When SbBN2 in P3m1 is calculated with PET-OMAD-S (machine-learned potential), the volume is 10.6 Å³/atom. We ran EAM (force field) on AlMo3 in No. 166 and found that its volume is 16.1 Å³/atom. When HfTi3Si4 in Pm (+3% uniaxial strain along [010]) is calculated with DFT-PBE, the volume is 15.7 Å³/atom. When indium mononitride is calculated with DFT (LDA), the volume is 14.9 Å³/atom. In experiments on it, the volume is 15.39 Å³/atom (diffraction). We ran DFT-PBE on ordered Hf0.5Ti0.5Si0.5Ge0.5 in No. 25 and found that its volume is 17.0 Å³/atom. We ran DFT (r2SCAN) on CdAl2SnO6 in No. 187 (at p = 9 GPa) and found that its volume is 11.5 Å³/atom. When WMoS3O in Amm2 is calculated with CHGNet 0.3.0 (machine-learned potential), the volume is 17.7 Å³/atom. When CsCl-type CuZr ((111) in-plane biaxial strain of +1%) is calculated with EAM (force field), the volume is 17.0 Å³/atom. When PdPt2Te3 in No. 36 ((001) in-plane biaxial strain of -1%) is calculated with PET-OMat-S (machine-learned potential), the volume is 22.1 Å³/atom. When HfAuGe in No. 189 (at p = 2 GPa) is calculated with LAK, the volume is 18.3 Å³/atom. When ordered CuIn0.5Al0.5S2 in No. 82 ((001) in-plane biaxial strain of -1%) is calculated with PET-OMat-S (machine-learned potential), the volume is 20.0 Å³/atom. We ran DFT-PBEsol on MnFeB2 in P21/m (+0.5% biaxial strain in the (001) plane) and found that its volume is 8.0 Å³/atom. When LiRuP in P-62m is calculated with DFT-PBEsol, the volume is 12.4 Å³/atom. When B2 nickel monoaluminide is calculated with DFT-PBEsol, the volume is 11.8 Å³/atom. As measured, it has a volume of 11.96 Å³/atom (diffraction). When ordered ZrSi0.5Ge0.5O4 in No. 47 ((010) in-plane biaxial strain of -1.5%) is calculated with rigid-ion Morse (force field), the volume is 10.7 Å³/atom. When TaWMo2Se8 in No. 25 is calculated with GFN1-xTB (tight binding), the volume is 19.1 Å³/atom.